Computed values

With r2SCAN, we obtain for molybdenum triselenide [P6$_{3}$22] (remark: doubtful: the cell's symmetry or starting geometry may have kept it from a lower structure) a density of states within about 0.2 eV of the Fermi level of 0.675 states/eV per atom.
With r2SCAN, we obtain for In2Ga3As2Sb3 [R3m] (+0.8% biaxial strain in the (0001) plane) a lattice constant a of 4.366 Å, a lattice constant c of 53.00 Å, a density of 5.432 g/cm³, a mean distance to the nearest neighbour of 2.618 Å, a shortest distance from In to its first shell of neighbours of 2.654 Å and a longest distance from In to its first shell of neighbours of 2.822 Å.
With PBEsol, we obtain for GeSi5 [P3m1] (+1.2% uniaxial strain along [11-20]) an energy relative to the unstrained cell of 1.444 meV/atom and a uniaxial stress, positive in tension of 1.909 GPa.
Calculations on Ag2InSbSe4 [Fmmm] with HSE06 yield a density of states within about 0.4 eV of the Fermi level of 0.320 states/eV per atom.
Calculations on GeBr$_{3}$ [R-3] with CHGNet 0.3.0+D3(BJ) (machine-learned potential) (remark: doubtful: it relaxed to a cell whose proportions differ from the given one's by over 8%) yield a volume of 33 Å³/atom.
Calculations on C6H6N2O2 [Pna21] (at 2 GPa) with rVV10 yield a lowest optical phonon at the zone centre (negative if imaginary) of 26.96 cm⁻¹.
Calculations on lithium cobalt oxide (Li$_{4}$Co$_{7}$O$_{16}$) [P2$_{1}$] with vdW-DF2 yield a formation energy of -1.5 eV/atom.
With PBEsol, we obtain for Cd$_{4}$BaGeSi$_{2}$ [P4/mmm] a volume of 23 Å³/atom.
Calculations on Ga$_{5}$N$_{2}$P$_{2}$As [C2] (C2-ordered) with PBEsol (remark: doubtful: it relaxed to a cell whose proportions differ from the given one's by over 8%) yield a formation energy of -0.3 eV/atom.
Calculations on Ti3Pd5 [P4/mmm] (at 10 GPa) with PBEsol yield a density of states within about 0.2 eV of the Fermi level of 0.637 states/eV per atom.
Calculations on hcp Hf [P63/mmc] with PET-OMat-S (machine-learned potential) (remark: without LO-TO splitting) yield a highest zone-center phonon of 97 cm-1.
In the lab, SrAu2In2 (Pnma) shows a volume of 24.10 Å³/atom (273 K, diffraction). With r2SCAN+SOC, we obtain for the Sr-Au-In compound SrAu$_{2}$In$_{2}$ [P4/nmm] a volume of 25 Å³/atom.
Calculations on Re$_{3}$S$_{4}$Se$_{2}$ [P3m1] with r2SCAN+D3(BJ) yield a density of states within about 0.2 eV of the Fermi level of 0.912 states/eV per atom.
Calculations on iridium nickel aluminum carbide (Ir$_{2}$Ni$_{4}$Al$_{2}$C) [P4/mmm] with r2SCAN yield a density of 10.81 g/cm³, a mean distance to the nearest neighbour of 2.183 Å, a lattice constant a of 3.733 Å, a lattice constant c of 7.556 Å and a mean distance from the Al site to its 12 nearest neighbours of 2.653 Å.
Calculations on Rh2Pd3 [R-3m] (+0.8% uniaxial strain along [1-100]) with WC yield a calculated band gap of 0.0 eV.
Calculations on CdPb$_{4}$S$_{3}$Se$_{2}$ [I4/mmm] (uniaxial strain ∥ [001]: -1.2%) with PBEsol yield an energy relative to the unstrained cell of 1.635 meV/atom and a uniaxial stress, positive in tension of -1.653 GPa.
Calculations on cesium lithium zirconium fluoride (CsLiZrF$_{6}$) [P312] (+3% (0001) biaxial strain, out-of-plane dimension fixed) with HSE06 yield an electron effective mass of 0.66 m_e.
Calculations on Sc$_{6}$SiTe$_{4}$S [C2/m] with HSE06 yield a volume of 23 Å³/atom.
In experiments on unstrained ZrO2 (phase not stated), the band gap is 5.8 eV. Calculations on orthorhombic-I ZrO2 [Pbca] (+0.8% biaxial strain in the (001) plane) with GW (G₀W₀@HSE06) yield a calculated band gap of 5.7 eV.
In experiments on TlInSe2 (I4/mcm), the C33 is 83.54 GPa (single crystal, ultrasonic pulse-echo overlap) and the C44 is 11.88 GPa (single crystal, ultrasonic pulse-echo overlap). With PBEsol, we obtain for tetragonal TlInSe2 [I4/mcm] an elastic constant C33 of 78.83 GPa, an elastic constant C44 of 12.94 GPa, a Poisson's ratio (Hill average) of 0.288, a longitudinal speed of sound in a polycrystal of 2.615 km/s, a transverse speed of sound in a polycrystal of 1.427 km/s and an elastic Debye temperature of 157.6 K.
When O2 (solid) is measured, the refractive index is 1.25 (4 K). With rev-vdW-DF2, we obtain for oxygen [P4$_{2}$/mnm] an onset of strong absorption (10 per μm) of 5.887 eV, a reflectance at 589 nm of 3.196 %, a refractive index at 589 nm of 1.435, an extinction coefficient at 589 nm of 0.000, a refractive index at 193 nm of 2.217 and an extinction coefficient at 193 nm of 0.798.
With vdW-DF, we obtain for lead zirconium oxide (Pb$_{2}$ZrO$_{4}$) [I4/mmm] an electron effective mass of 0.42 m_e.
Calculations on strontium pyroniobate [Cmc2$_{1}$] (uniaxial strain ∥ [100]: -3%) with r2SCAN yield a longest distance from Sr to its first shell of neighbours of 3.208 Å and a mean transverse strain of 1.319 %.
Calculations on AlBNAs [P3m1] with HSE06 (remark: doubtful: it includes the strain energy of another functional's geometry) yield a formation energy of -0.2 eV/atom.